Q: What does PBE give for the As_Sb defect in Ga3SbS4 (I4/mmm) (substitution level 1/4)?
A: The lattice parameter a is 5.438 Å, the lattice parameter c is 10.95 Å, the average bond length at the dopant site (6 nearest neighbors) is 2.678 Å and the relative change in volume per atom is -0.995 %.

Task: estimate the PBE result for germanium(IV) oxide (C2/m).
Answer: lattice parameter a 11.33 Å, cell length b 3.738 Å and lattice parameter c 6.644 Å

Q: What does PBEsol give for InAl3N3P (Cm)?
A: The lattice parameter a is 12.58 Å, the cell length b is 3.321 Å and the lattice parameter c is 6.417 Å.

Task: estimate the PBEsol result for the C_N defect (next to 1 Nb and 3 Ti) in NbTiN2 (P3m1) (x_C = 25%).
Answer: lattice parameter a 3.286 Å, lattice parameter c 5.413 Å, average bond length at the dopant site (4 nearest neighbors) 2.012 Å and relative change in volume per atom 2.679 %

Q: What does r2SCAN give for Zn substituting for Ga in InGaAl2N4 (P-42m) (1 in 4)?
A: The lattice parameter a is 4.545 Å, the lattice parameter c is 4.600 Å, the average bond length at the dopant site (4 nearest neighbors) is 2.050 Å and the relative change in volume per atom is 0.370 %.

Task: estimate the PBEsol result for ScInO3 (R3c).
Answer: lattice parameter a 5.397 Å, lattice parameter c 14.40 Å, crystallographic density Dx 5.701 g/cm^3, mean nearest-neighbour (NN) spacing 2.070 Å and separation of the closest pair of atoms 2.057 Å

Q: What does PBEsol give for GeSiO4 (C2221)?
A: The lattice parameter a is 7.074 Å, the cell length b is 7.079 Å and the lattice parameter c is 7.014 Å.

Task: estimate the PBEsol result for zirconium(IV) selenide (P2_1/c).
Answer: lattice parameter a 6.290 Å, cell length b 6.667 Å, lattice parameter c 6.561 Å, crystallographic density Dx 6.078 g/cm^3, mean nearest-neighbour (NN) spacing 2.648 Å and ∠(a, c) of the conventional cell 98.29 degrees
Experiment gives ZrSe2 (P-3m1) a density of 5.47 g/cm³.

Q: What does PBEsol give for Ta2GaC MAX phase (P6_3/mmc)?
A: The lattice parameter a is 3.096 Å and the lattice parameter c is 13.50 Å.
Measurements on it find a = 3.1, c = 13.57 Å (MAX phase).

Task: estimate the r2SCAN result for Ga substituting for Cd in Cd4Se3S (P-43m) (1 in 16).
Answer: lattice parameter a 6.069 Å, average bond length at the dopant site (4 nearest neighbors) 2.442 Å and relative change in volume per atom -0.247 %

Q: What does PBE+D3(BJ) give for elemental selenium (P3_121)?
A: The lattice parameter a is 4.060 Å, the lattice parameter c is 5.136 Å, the crystallographic density Dx is 5.367 g/cm^3, the mean nearest-neighbour (NN) spacing is 2.445 Å and the average distance from Se to its 2 nearest neighbors is 2.445 Å.
In the lab, it shows a = 4.366, c = 4.954 Å (gray hexagonal) and a density of 4.792 g/cm³ (hexagonal-rhombohedral, 293 K).

Q: What does PBEsol give for rubidium hexafluoronickelate(IV) (Fm-3m)?
A: The lattice parameter a is 8.395 Å, the crystallographic density Dx is 3.858 g/cm^3, the mean nearest-neighbour (NN) spacing is 2.055 Å and the separation of the closest pair of atoms is 1.790 Å.
When it is measured, a = 8.462 Å (diffraction).

Task: estimate the PBEsol result for BaSnS2 (P2_1/c).
Answer: lattice parameter a 6.046 Å, cell length b 12.04 Å, lattice parameter c 6.196 Å, crystallographic density Dx 4.749 g/cm^3, mean nearest-neighbour (NN) spacing 2.693 Å and ∠(a, c) of the conventional cell 96.82 degrees
Experiment gives BaSnS2 (P21/c) a = 6.092, b = 12.162, c = 6.246 Å (monoclinic, P21/c setting, powder XRD, on the paper's own axes) and a density of 4.6298 g/cm³ (monoclinic, X-ray density).

Q: What does r2SCAN give for the Cu_Zn defect in Mg2ZnO3 (P-6m2) (substitution level 1/6)?
A: The lattice parameter a is 3.484 Å, the lattice parameter c is 12.63 Å, the average bond length at the dopant site (5 nearest neighbors) is 2.045 Å and the relative change in volume per atom is -0.205 %.

Task: estimate the PBE result for Ga3Al3As5Sb (P3m1).
Answer: lattice parameter a 4.106 Å and lattice parameter c 20.33 Å

Q: What does PBE give for In2GaAlP4 (R3m)?
A: The lattice parameter a is 4.051 Å and the lattice parameter c is 39.79 Å.

Task: estimate the PBE result for the Hg_Al defect (site 2 of 3) in In2GaAl3N6 (P3m1) (substitution level 1/9).
Answer: lattice parameter a 3.303 Å, lattice parameter c 16.38 Å, average bond length at the dopant site (4 nearest neighbors) 2.292 Å and relative change in volume per atom 2.717 %

Task: estimate the PBEsol result for B4 magnesium monoxide.
Answer: lattice parameter a 3.301 Å and lattice parameter c 5.014 Å

Task: estimate the PBEsol result for the Ga_Zn defect (next to 3 S and 1 Te) in ordered ZnS0.5Te0.5 (R3m) (x_Ga = 7.14%).
Answer: lattice parameter a 4.079 Å, lattice parameter c 19.78 Å, average bond length at the dopant site (4 nearest neighbors) 2.613 Å and relative change in volume per atom 1.368 %

Task: estimate the PBEsol result for hexagonal antiperovskite LiBa3N.
Answer: lattice parameter a 8.129 Å, lattice parameter c 6.782 Å, crystallographic density Dx 3.704 g/cm^3, mean nearest-neighbour (NN) spacing 2.963 Å and average distance from Li to its 12 nearest neighbors 4.177 Å
In the lab, LiBa3N (P63/mmc) shows a = 8.182, c = 6.922 Å (powder X-ray diffraction).

Task: estimate the rev-vdW-DF2 result for cobaltous iodide (P-3m1).
Answer: lattice parameter a 3.848 Å, lattice parameter c 6.246 Å, crystallographic density Dx 6.484 g/cm^3, mean nearest-neighbour (NN) spacing 2.652 Å and average layer spacing d_avg 6.246 Å
When it is measured, a = 3.96, c = 6.65 Å (CdI2 type) and the density is 5.68 g/cm³ (288 to 298 K).

Task: estimate the PBE+D3(BJ) result for Bi2In2As3Br3 (Cm).
Answer: lattice parameter a 19.63 Å, cell length b 4.187 Å, lattice parameter c 7.042 Å, crystallographic density Dx 6.386 g/cm^3, mean nearest-neighbour (NN) spacing 2.748 Å and ∠(a, c) of the conventional cell 91.97 degrees

Q: What does PBEsol give for cubic K2Sn2O3?
A: The lattice parameter a is 8.316 Å.

Q: What does PBEsol give for Co (Fm-3m)?
A: The lattice parameter a is 3.462 Å, the crystallographic density Dx is 9.437 g/cm^3, the mean nearest-neighbour (NN) spacing is 2.448 Å and the average distance from Co to its 12 nearest neighbors is 2.448 Å.
As measured, it has a = 3.545 Å (fcc, bulk) and a density of 8.8 g/cm³ (fcc, 298 K).

Task: estimate the PBE result for FeSi-type cobalt monogermanide.
Answer: lattice parameter a 4.638 Å
In experiments on it, a = 4.631 Å (B20 (FeSi type), X-ray powder diffraction).

Task: estimate the PBEsol result for the Ga_Pt defect in vacancy-ordered double perovskite cesium hexaiodoplatinate(IV) (substitution level 1/4).
Answer: lattice parameter a 11.26 Å, average bond length at the dopant site (6 nearest neighbors) 2.787 Å and relative change in volume per atom -0.793 %

Q: What does PBEsol give for the In_Zn defect (site 1 of 5) in MgZn5O6 (Cm) (substitution level 1/15)?
A: The lattice parameter a is 11.92 Å, the cell length b is 3.272 Å, the lattice parameter c is 7.713 Å, the average bond length at the dopant site (4 nearest neighbors) is 2.091 Å and the relative change in volume per atom is 2.365 %.

Q: What does PBE give for the Zn_Ga defect (site 2 of 2) in In2Ga2AlAs5 (R3m) (substitution level 1/8)?
A: The lattice parameter a is 4.173 Å, the lattice parameter c is 51.50 Å, the average bond length at the dopant site (4 nearest neighbors) is 2.505 Å and the relative change in volume per atom is -0.376 %.

Q: What does PBEsol give for the Sb_Ge defect in ThNi2Ge2 (I4/mmm) (biaxially strained by +0.75% in the ordered crystal's own (001) plane, 1 out of 10)?
A: The lattice parameter a is 4.165 Å, the lattice parameter c is 9.643 Å, the average bond length at the dopant site (5 nearest neighbors) is 2.585 Å and the relative change in volume per atom is 1.266 %.

Task: estimate the PBE result for the Se_As defect in GaAlAsSb (R3m) (biaxially strained by +2% in the ordered crystal's own (0001) plane, 1 out of 7).
Answer: lattice parameter a 4.307 Å, lattice parameter c 20.68 Å, average bond length at the dopant site (4 nearest neighbors) 2.674 Å and relative change in volume per atom 0.503 %

Q: What does PBEsol give for the Al_Si defect in magnesium silicon nitride (P3m1) (substitution level 1/9)?
A: The lattice parameter a is 3.086 Å, the lattice parameter c is 5.296 Å, the average distance from the dopant atom to the nearest neighboring atom is 1.786 Å and the relative change in volume per atom is 0.459 %.

Task: estimate the PBEsol result for TaGeSi (P3_212).
Answer: lattice parameter a 4.853 Å, lattice parameter c 6.645 Å, crystallographic density Dx 10.35 g/cm^3, mean nearest-neighbour (NN) spacing 2.608 Å and separation of the closest pair of atoms 2.598 Å